First-principles data

HSE06 run on Y-Co-In compound YCoIn (C2/m) (remark: doubtful: it relaxed to a cell whose proportions differ from the given one's by over 8%) finished: calculated energy gap = 0.00 eV
r2SCAN+rVV10 run on NiHf (P31m) (remark: doubtful: it includes the strain energy of another functional's geometry) finished: formation energy = -0.41 eV/atom [observed: NiHf (Cmcm): formation enthalpy = -96.7 kJ/mol (by direct synthesis calorimetry)]
CHGNet 0.3.0 (machine-learned potential) run on Ba5Hf4O13 (barium hafnium oxide) (I4/mmm), +2% strain applied along the [001] axis finished: atomic volume = 15.8 A^3/atom
HSE12s run on BiP (Pnma), at 0.5 GPa finished: calculated energy gap = 0.00 eV
r2SCAN run on Nb-W-Ag-Al compound NbW2AgAl5 (C2) finished: a = 4.480 Å, lattice parameter b = 9.854 Å, lattice parameter c = 6.870 Å, density = 8.145 g/cm3, mean nearest-neighbor separation = 2.624 Å, interaxial angle β in the conventional cell = 109.0 degrees
PBEsol+D3 run on In3Al3P4As2 (P3m1), (0001) in-plane biaxial strain of +3%, no out-of-plane cell relaxation finished: calculated energy gap = 0.66 eV
SCAN run on Hf-Ti-Rh-Ag compound HfTiRhAg3 (P4mm) (remark: doubtful: it includes the strain energy of another functional's geometry) finished: formation energy = -0.29 eV/atom
PET-OMat-S+D3(BJ) (machine-learned potential) run on AGSe (Ibam) finished: formation energy = -0.34 eV/atom [observed: AgGaSe2 (I-42d): formation enthalpy = -239.4 kJ/mol (298 K, EMF)]
HSE06 run on W-Co-Al compound W3Co2Al3 (P-62m), (11-20) in-plane biaxial strain of +2.4%, no out-of-plane cell relaxation finished: calculated energy gap = 0.00 eV
PBEsol run on IrPt6Ag3 (P3m1) (remark: doubtful) finished: electronic density of states near the Fermi level (within about 0.2 eV) = 1.038 states/eV per atom
HSE06 run on InCr5S8 (indium chromium sulfide) (C2/m) finished: magnetic moment = 1.07 μ_B/atom
PET-OMat-S (machine-learned potential) run on Sn6Al2PN (C2/m) finished: formation energy = 0.25 eV/atom
r2SCAN run on W-Pd-Ag-Au compound W2Pd2AgAu (Imma), pressurized to 12 GPa finished: atomic volume = 15.1 A^3/atom
PET-OMat-S (machine-learned potential) run on Co-Pb compound CoPb2 (C2/m) finished: formation energy = 0.30 eV/atom
r2SCAN+D3(BJ)-ATM run on C5H6N2O4 (P-1), (010) in-plane biaxial strain of +1% finished: atomic volume = 9.4 A^3/atom [observed: unstrained C5H6N2O4 (P-1): volume = 9.88 Å³/atom (293 K, diffraction)]
PBEsol run on SmFe2C2 (I4/mmm) finished: electronic density of states near the Fermi level (within about 0.2 eV) = 1.929 states/eV per atom, spin polarization around the Fermi energy = 70.41 %, GH = 90.11 GPa, Young's modulus E in the Hill approximation = 223.5 GPa, elastic stiffness c11 = 301.7 GPa, elastic stiffness c12 = 62.19 GPa
r2SCAN run on Mn-Pt-Al compound MnPt2Al (Cmmm), (010) in-plane biaxial strain of +3%, no out-of-plane cell relaxation (remark: not the ground state) finished: electronic density of states near the Fermi level (within about 0.2 eV) = 0.341 states/eV per atom, avg. Fermi velocity vF = 6.434 10⁵ m/s, spin polarization around the Fermi energy = 18.44 %, largest atomic spin magnetic moment = 4.222 μB, orbital magnetic moment μL of the most magnetic species = 0.024 μB, energy difference ΔE with respect to the unstrained lattice = 31.04 meV atom⁻¹
PBE+U run on Eu-Ir-Zn compound Eu3Ir4Zn7 (Immm) finished: atomic volume = 20.4 A^3/atom
HSE06 run on CdSiN2 (I-42d), (001) in-plane biaxial strain of +2.4% finished: calculated energy gap = 2.96 eV
AM05 run on La4SbP2Se (P2/m) finished: electronic density of states near the Fermi level (within about 0.2 eV) = 0.325 states/eV per atom
rVV10 run on tetragonal CHN (I4mm), pressurized to 2 GPa finished: calculated direct gap Eg,dir = 5.885 eV
PBEsol run on Mg-Y-Sn compound Mg2Y3Sn (P-3m1), (0001) in-plane biaxial strain of -1.2% finished: electronic density of states near the Fermi level (within about 0.2 eV) = 0.742 states/eV per atom, energy difference ΔE with respect to the unstrained lattice = 3.334 meV atom⁻¹, half-trace of the in-plane stress tensor (compression negative) = -1.759 GPa
r2SCAN run on Mn2Co3NiAu2N (Fmm2), (001) in-plane biaxial strain of -2.25% finished: longest Co bond length in the first coordination shell = 2.031 Å, strain perpendicular to the (001) plane = 2.259 %
HSE06+D3 run on Zr2IClBr4 (Cm), Cm ordered phase, 67% dissimilar pairs finished: energy per atom referenced to the Amm2 atomic arrangement = 0.161 meV atom⁻¹
HSE06 run on Nb-Co-Al compound Nb2CoAl4 (Cm), (110)-layered antiferromagnetic order finished: electronic density of states near the Fermi level (within about 0.4 eV) = 0.214 states/eV per atom, largest atomic spin magnetic moment = 1.863 μB
r2SCAN+rVV10 run on Nb7Ge (Pm-3) finished: atomic volume = 17.6 A^3/atom
DSH run on Sr2CdO2I2 (C2/m) finished: calculated direct gap Eg,dir = 5.382 eV
LDA run on α-chromium metal, (001) in-plane biaxial strain of -1% finished: atomic volume = 10.7 A^3/atom [observed: unstrained Cr (Im-3m): volume = 11.99 Å³/atom (diffraction)]
PET-OMat-S (machine-learned potential) run on Fe-Pt-Ni compound Fe4Pt3Ni (C2/m) finished: lowest Γ-point phonon frequency excluding acoustic modes (imaginary reported as negative) = 80.70 1/cm
SCAN+rVV10 run on Ba3Ag3AlCd2Ge6 (F222) finished: electronic density of states near the Fermi level (within about 0.4 eV) = 0.261 states/eV per atom
r2SCANh run on PbAgAsS4 (I-4) finished: calculated energy gap = 2.40 eV
PBEsol run on Fr2NiF6 (francium nickel fluoride) (Fm-3m), (001) in-plane biaxial strain of +0.75% (remark: doubtful) finished: electron band mass = 5.21 m_0